- Y4CoNi3Ga8 (space group Cm): SevenNet-l3i5 (machine-learned potential) V/N 17.4 Å³/atom
- ordered Ba₀.₂₅Ca₀.₇₅S (space group Cmmm), P2/m ordering: DFT (PBEsol) V/N 24.9 Å³/atom
- ordered Ge₁.₅Si₁.₅N₄ (space group R3), ε_[0001] = +1.5%, uniaxial: DFT (PBEsol) V/N 10.6 Å³/atom
- BiNbO₄ (space group Cmc2₁): r2SCAN meta-GGA V/N 13.9 Å³/atom; vs expt.: BiNbO4 (P-1): volume 13.55 Å³/atom (diffraction)
- C₁₄H₂₂CuN₄ (space group P1̄), pressure: 0.5 GPa: r²SCAN+D3(BJ)-ATM (remark: doubtful: the cell isn't fully relaxed) V/N 7.9 Å³/atom; vs expt.: C14H22CuN4 (P-1) at ambient pressure: volume 8.91 Å³/atom (173 K, diffraction)
- Ti₂Ag (space group I4/mmm), ε_[001] = -1.5%, uniaxial: EAM (force field) V/N 17.9 Å³/atom
- Fe₆InSi (space group R3̄m), moments aligned ferromagnetically: DFT (PBEsol) V/N 11.9 Å³/atom
- TaPd7 (space group Fm-3m): r2SCAN meta-GGA V/N 15.1 Å³/atom